Crystal & Symmetry & System & Functional & Atomic volume [Å³ per atom] & lab value \\
\hline
Nb₃Co₂Rh & Cm & at 6 GPa & optPBE-vdW & 14.4 & - \\
C₆H₁₄Se₅ & C2 & at 3 GPa & HSE06+D3 & 10.8 & - \\
AlB2NSb2 & P3m1 & - & r2SCAN meta-GGA & 15.8 & - \\
MgTi₃Ru₄ & R3̄m & +2% biaxial strain in the (0001) plane & DFT (PBEsol) & 14.5 & - \\
8H-carborundum & - & -1.6% biaxial strain in the (11-20) plane & GFN1-xTB (tight binding) & 11.0 & unstrained SiC (8-layer polytype, P63mc): volume 10.34 Å³/atom (diffraction) \\
TaCoAl & P6̄2m & - & r2SCAN meta-GGA & 14.1 & - \\
WFePt₆ & P4/mmm & - & DFT (PBEsol) & 14.7 & - \\
Pb2Ge2SSe3 & I4/mmm & at 4 GPa & r2SCAN meta-GGA & 24.0 & - \\
Ba₃SrPb₂O₈ & Amm2 & - & HSE06 hybrid DFT & 17.2 & - \\
Nb2Ti3V4 & P-3m1 & +2% biaxial strain in the (0001) plane & HSE06 hybrid DFT & 16.0 & - \\
fcc Ar & Fm-3m & - & vdW-DF3-opt1 & 33.8 & - \\
wurtzite-stannite copper zinc silicon selenide & - & +1% biaxial strain in the (010) plane & HSE06 hybrid DFT & 21.7 & - \\